K2LiAlF6 (P-3m1): calculated and measured properties

### Volume
| source | value | notes |
|---|---|---|
| r²SCAN | 12.2 Å³/atom | calculated |
| r2SCAN0 | 11.99 Å³/atom | calculated |
| lab | 12.52 Å³/atom | diffraction |